Ag2 Cd1 S1 Si1 Te3 (Cm, no. 8); PET-OMAD-S (machine-learned potential) (remark: without LO-TO splitting); top zone-centre optical mode 447 1/cm
Mg2 O7 Zn5 (R3m, no. 160); PET-MAD-S 1.6 (machine-learned potential) (remark: without LO-TO splitting); top zone-centre optical mode 651 1/cm
Cd5 S3 Se1 Te1 (R3m, no. 160); PET-OMat-S (machine-learned potential) (remark: without LO-TO splitting); top zone-centre optical mode 272 1/cm
Rb3AuC4N4 (R3c); HSE06 (remark: doubtful: the cell isn't fully relaxed; without LO-TO splitting); top zone-centre optical mode 2193 1/cm
Bi1 F1 S1 (P6₃mc, no. 186); r²SCAN (remark: without LO-TO splitting); top zone-centre optical mode 280 1/cm
Al1 B1 Cr2 (P6₃/mmc, no. 194); HSE06 (remark: without LO-TO splitting); top zone-centre optical mode 753 1/cm
TaTi4Al5 (P4/mmm); SevenNet-0 (machine-learned potential) (remark: without LO-TO splitting); top zone-centre optical mode 299 1/cm
Hf1 Pt1 Sc1 Zn1 (P4mm, no. 99); PET-OMAD-S (machine-learned potential) (remark: without LO-TO splitting); top zone-centre optical mode 238 1/cm
Ti5 W1 Zn2 (I4/mmm, no. 139); PBEsol (remark: without LO-TO splitting); top zone-centre optical mode 262 1/cm
Pt4 Ti3 (I4/mmm, no. 139), uniaxial [100] strain of +0.8%; PET-MAD-S 1.6 (machine-learned potential) (remark: without LO-TO splitting); top zone-centre optical mode 249 1/cm
Au1 Hf4 N2 Sn1 (P6̄m2, no. 187); PBEsol (remark: without LO-TO splitting); top zone-centre optical mode 520 1/cm
KO2Cl (Cmcm); PBEsol (remark: without LO-TO splitting); top zone-centre optical mode 819 1/cm
Ga2 Ir2 Mg1 Y1 (P3̄m1, no. 164); HSE06 (remark: without LO-TO splitting); top zone-centre optical mode 313 1/cm
Mg1 Se2 (Pnnm, no. 58), keeping the MgTe₂ lattice; HISS+SOC (remark: without LO-TO splitting); top zone-centre optical mode 260 1/cm
C2 Hg1 N2 S2 (P2₁/c, no. 14); PET-MAD-S 1.6+D3(BJ) (machine-learned potential) (remark: without LO-TO splitting); top zone-centre optical mode 2121 1/cm; vs observed: C2 Hg1 N2 S2 (C2/m): highest zone-centre phonon 2112 cm⁻¹ (Raman spectroscopy)
As1 Ba1 Cu1 (P6̄m2, no. 187); vdW-DF2 (remark: without LO-TO splitting); top zone-centre optical mode 134 1/cm
Au1 Mn1 Nb1 Ti1 (P4mm, no. 99); PET-OMat-S (machine-learned potential) (remark: without LO-TO splitting); top zone-centre optical mode 234 1/cm
PbAg2Se2 (I4/mmm); PBEsol (remark: without LO-TO splitting); top zone-centre optical mode 167 1/cm
NbIrSi (F-43m), on the lattice of NbIrGe; PBEsol (remark: without LO-TO splitting); top zone-centre optical mode 268 1/cm
Cd4 S1 Se1 Te2 (R3m, no. 160), biaxial ε∥ = +0.5%, (0001) plane; HSE06 (remark: without LO-TO splitting); top zone-centre optical mode 267 1/cm
zinc aluminum selenide (P4̄2m, no. 111), uniaxial [110] strain of +0.75%; PBEsol+U (remark: without LO-TO splitting); top zone-centre optical mode 400 1/cm
Ca2 N2 Sr1 (P3̄m1, no. 164); SevenNet-0 (machine-learned potential) (remark: without LO-TO splitting); top zone-centre optical mode 395 1/cm
Cd1 Mg2 S2 Se1 (R3m, no. 160); PBEsol (remark: without LO-TO splitting); top zone-centre optical mode 336 1/cm
Ge2S2SeTe (P3m1); LDA (remark: without LO-TO splitting); top zone-centre optical mode 369 1/cm